First-principles data

compound; symmetry; theory; remark; result; measured
UPdSn; P63/mmc; r²SCAN; -; "U 6d PDOS per atom integrated over occupied states 2.8; centre of gravity of the occupied U 6d states with respect to the Fermi energy -3.06 eV; U 5f PDOS per atom integrated over occupied states 3.0; centre of gravity of the occupied U 5f states with respect to the Fermi energy -0.90 eV; Pd 4d PDOS per atom integrated over occupied states 9.2; centre of gravity of the occupied Pd 4d states with respect to the Fermi energy -3.53 eV"; -
RbBa(CO3)F; P-6m2; r²SCAN; -; calculated Eg^dir 4.57 eV; -
HfZn; Cmcm; r²SCAN; -; "real dielectric function ε1(633 nm) -1.6; imaginary dielectric function ε2(633 nm) 12"; -
BaIn3Bi2; C2/m; r2SCAN+rVV10; metallic, and in good metals electrons carry most of the heat; "B/G 2.36; longitudinal sound velocity 2.55 km s⁻¹; sound velocity vT (shear mode) 1.33 km s⁻¹; Debye velocity 1.48 km s⁻¹; θ_Debye 139 K; amorphous limit of the lattice thermal conductivity 0.29 W m⁻¹ K⁻¹"; -
Nb12InAl3; Pmmm; r²SCAN; -; "average Bader charge of Nb 0.11 e; average Bader charge of In -0.86 e; average Bader charge of Al -0.16 e"; -
Ca2SnGeSe4; P2/m; r2SCAN+rVV10; -; bulk modulus B 56 GPa; -
NaInZrBr6; P-31c; HSE; -; calculated Eg 2.16 eV; -
PdPtZn4; C2/m; r²SCAN; -; elastic stiffness constant C46 0.3 GPa; -
Ni5Ir4; I4/mmm; r²SCAN; -; "magnetization 0.53 T; spin polarisation at the Fermi level -33 %"; -
Ba2CuZnSn2; P-6m2; r²SCAN; -; volume 31.1 Å³/atom; -
dilead oxide sulfate; C2/m; r2SCAN shifted to the HSE06 gap; -; "RI (long-wavelength limit) 1.95; high-frequency dielectric constant 3.81; refractive index at 589 nm 1.99; birefringence Δn at long wavelengths 0.069; birefringence (λ = 589 nm) 0.075; νd 31"; refractive index 1.928 (visible-light mineral optics)
Ti3Rh2Zn3; P-62m; r²SCAN; -; "L* value 80; CIELAB red-green coordinate a* 4; b* value 5; C* value in CIELAB color space 6"; -
Ag2Br3Cl; Pm; r2SCAN+rVV10; -; "Bader volume averaged over Ag sites 18.0 Å^3; Bader volume averaged over Br sites 31.4 Å^3; Bader volume averaged over Cl sites 28.1 Å^3"; -
K2U2NpS6; C2/m; r2SCAN+rVV10; -; "plasma frequency ωp 0.37 eV; rms band velocity at the Fermi level 1.14 ×10⁵ m/s; λ × ρ0 502 ×10⁻¹⁶ Ω m²; plasma frequency along the direction where it is lowest 0.05 eV; maximum plasma frequency 0.55 eV; product of resistivity and electron mean free path along the most favourable axis 252 ×10⁻¹⁶ Ω m²"; -
SrLaPt8B2; P6/mmm; r²SCAN; -; "ε2 at 3 eV excluding the intraband (Drude) term 15; ε2 at 5 eV excluding the intraband (Drude) term 6.0"; -
Mg2Ir2In; P4/mbm; r²SCAN; -; "ε2 at 0.5 eV excluding the intraband (Drude) term 3.3; ε2 at 0.75 eV excluding the intraband (Drude) term 5.7; ε2 at 1 eV excluding the intraband (Drude) term 5.8; ε2 at 1.25 eV excluding the intraband (Drude) term 13; ε2 at 1.5 eV excluding the intraband (Drude) term 19; ε2 at 2 eV excluding the intraband (Drude) term 27"; -
NH4LuCl4; C2/c; r2SCAN+rVV10; -; volume 17.8 Å³/atom; -
SrHoSi4N7; P63mc; r2SCAN shifted to the HSE06 gap; -; "ordinary-ray index of refraction at a wavelength of 589 nm 2.15; RI at 589 nm (along c) 2.17"; -
Mg3Ag7Ga2; I4/mmm; r²SCAN; -; "real dielectric function ε1(633 nm) -17; imaginary dielectric function ε2(633 nm) 15"; -
Ti4Nb3Rh; Pmmm; r²SCAN; -; maximum local spin magnetic moment μ_spin within a sphere 0.60 Bohr magnetons; -
C18H10O4; P-1; r2SCAN+rVV10; -; "shortest C–H bond length 1.08 Å; shortest C–O bond length 1.21 Å; dNN(C–C) 1.35 Å"; -
Sc4SnGe2; I-42d; r²SCAN; -; "plasma frequency ωp 0.87 eV; rms band velocity at the Fermi level 2.01 ×10⁵ m/s; λ × ρ0 180 ×10⁻¹⁶ Ω m²; plasma frequency along the direction where it is lowest 0.81 eV; maximum plasma frequency 0.97 eV; product of resistivity and electron mean free path along the most favourable axis 138 ×10⁻¹⁶ Ω m²"; -
Mg3Ni9C2P; P-3m1; r²SCAN; -; formation energy per atom -0.20 eV/atom; -
YB2C2; P4/mbm; r²SCAN; -; "average Bader charge of Y 1.85 e; average Bader charge of B 1.72 e; average Bader charge of C -2.65 e"; -